| crystal | symmetry | system | method | remark | result | experiment |
|---|---|---|---|---|---|---|
| Hf2CSn MAX phase | - | N at the C position (NC), 25% N doping | LDA | - | density of states within about 0.4 eV of the Fermi level 0.372 states/eV per atom | - |
| HfZrO4 | I41/a | (110) surface, 5.4 Å film | LDA | doubtful: it includes the strain energy of another functional's geometry | surface energy 2.10 J/m² | - |
| NaBiS2 | I41/amd | - | HSE06@PBE | - | theoretical band gap 1.22 eV | NaBiS2 (alloy, Fm-3m): band gap = 1.4 eV (nanostructure, optical absorption) |
| ZnCdAl4O8 | Amm2 | - | PBEsol | - | volume 9.1 Å³ per atom | - |
| indium aluminum phosphide In4AlP5 | R3m, rhombohedral | (11-20) slab, 4.1 Å slab | PET-MAD-S 1.6 (machine-learned potential) | - | surface energy 0.62 J/m² | - |
| L12 Ag3In (111) surface | - | 7.2 Å slab | PBEsol | - | theoretical band gap 0.00 eV | - |
| PtRhCo4Ni2Al8 | I4/mmm, tetragonal | - | MACE-MPA-0 (machine-learned potential) | - | volume 12.3 Å³ per atom | - |
| A15 Nb3Pt | Pm-3n | - | PBE | - | energy of formation -0.42 eV per atom | - |
| Hg2ZnSeTe2 (100) surface | Imm2, orthorhombic | 6.6 Å slab | LDA | - | ionization potential 5.26 eV | - |
| Ti2NbCN2 | P-3m1 | (10-10) surface, 7.9 Å film | PBEsol | - | work function 3.92 eV | - |
| MgCdSTe (11-20) surface | R3m, rhombohedral | 6.5 Å slab | LDA | - | surface energy 0.49 J/m² | - |
| tetragonal SrTiO3 | I4/mcm | - | PBE+U | - | theoretical band gap 2.25 eV | band gap = 3.26 eV (perovskite, single crystal, 3 K, optical absorption) |